- Y2TaNbO8 [Pnc2], under 12 GPa: DFT (PBEsol) (remark: doubtful) directionally averaged hole effective mass (harmonic mean) 3.507 mₑ
- InAl3STe5 [Cm], under 1.5 GPa: r2SCAN meta-GGA directionally averaged hole effective mass (harmonic mean) 0.518 mₑ
- LaSH [P-6m2], under 12 GPa: WC directionally averaged hole effective mass (harmonic mean) 0.390 mₑ
- AgC2N3 (silver dicyanamide) [Pnma], under 8 GPa: DFT (PBEsol) directionally averaged hole effective mass (harmonic mean) 1.701 mₑ
- YTaO4 (yttrium tantalate) [Cmc2_1]: r2SCAN meta-GGA directionally averaged hole effective mass (harmonic mean) 2.110 mₑ, Hill shear modulus 74.99 GPa, polycrystalline Young's modulus (Hill) 186.2 GPa, Voigt-Reuss-Hill Poisson ratio ν_VRH 0.241, polycrystalline longitudinal elastic wave velocity vl 5.596 km/s; vs experiment: YTaO4 (P2/c): Young's modulus 182 GPa (film, nanoindentation)
- BaPdO3 [P6_3/mmc]: PBEsol+U directionally averaged hole effective mass (harmonic mean) 2.905 mₑ
- K2NiF4-type Ca2GeO4 [I4/mmm], +0.75% biaxial strain in the (100) plane: r2SCAN meta-GGA directionally averaged hole effective mass (harmonic mean) 1.298 mₑ, median optical excitation energy 9.751 eV, energy relative to the unstrained structure 1.156 meV/atom, average in-plane stress (σxx + σyy)/2 (tensile > 0) 2.445 GPa
- In2AlN3 [P3m1], +1.5% uniaxial strain along [0001], other dimensions held: LAK directionally averaged hole effective mass (harmonic mean) 0.395 mₑ
- Ba2SrBr6 [P-62m]: r2SCAN meta-GGA directionally averaged hole effective mass (harmonic mean) 1.080 mₑ, Hill shear modulus 14.57 GPa, polycrystalline Young's modulus (Hill) 38.04 GPa, C11 52.46 GPa, C12 27.28 GPa
- CoPS (cobalt phosphosulfide) [Pca2_1]: WC (remark: doubtful) directionally averaged hole effective mass (harmonic mean) 0.525 mₑ
- AgH2OCl [Pmma], +2% biaxial strain in the (001) plane, other dimensions held: DFT (PBEsol) (remark: doubtful) directionally averaged hole effective mass (harmonic mean) 0.961 mₑ
- CCl3F3Si [C2/m]: DFT-LDA (remark: doubtful) directionally averaged hole effective mass (harmonic mean) 2.952 mₑ
- C16H4F6P2Se2 [P-1], under 6 GPa: rVV10 directionally averaged hole effective mass (harmonic mean) 1.380 mₑ
- Cd4GeSiO8 [P2/m]: mBJ (remark: doubtful) directionally averaged hole effective mass (harmonic mean) 3.085 mₑ
- Sr2NiWO6 [I4/m], -2% uniaxial strain along [001]: vdW-DF-cx directionally averaged hole effective mass (harmonic mean) 0.709 mₑ, max. atomic spin moment ms 1.562 μB; vs experiment: unstrained Sr2NiWO6 (tetragonal B-site ordered double perovskite, I4/m): ordered moment 1.9 μB (for Ni, 1.5 K, neutron powder diffraction)
- ordered Ga0.2Al0.8As [I-4m2]: vdW-DF directionally averaged hole effective mass (harmonic mean) 0.227 mₑ